Computed values

## magnesium silicon nitride (space group No. 156), +0.5% isotropic strain within the (0001) plane
PBE results
static k value: 10
experiment: unstrained MgSiN2 (Pna21): static permittivity 9.5 (powder)